GeFe2O4 (I41/amd, No. 141), Sb-for-Ge substitution (Sb_Ge), on 1 of 4 sublattice sites | DFT-PBEsol | density of states within about 0.4 eV of the Fermi level: 0.503 states/eV per atom | spin polarisation near the Fermi level: -84.35 % | net spin moment of the cell: 31.97 μB | largest spin moment on one atom: 3.564 μB
SnCdSeTe (R3m, No. 160), neutral Sn-on-Se antisite (Sn_Se), 28-atom supercell | RPBE | density of states within about 0.4 eV of the Fermi level: 0.217 states/eV per atom
cattierite (CoS2) | DFT-PBE | density of states within about 0.4 eV of the Fermi level: 0.528 states/eV per atom | spin polarisation near the Fermi level: 33.67 % | largest spin moment on one atom: 0.766 μB; vs experimental value: ordered moment 0.85 μB (for Co, neutron diffraction)
lithium palladium gallium chloride (LiPdGaCl6) (P-31c, No. 163), Si-for-Ga substitution (Si_Ga), on 1 of 4 sublattice sites | vdW-DF | density of states within about 0.4 eV of the Fermi level: 0.489 states/eV per atom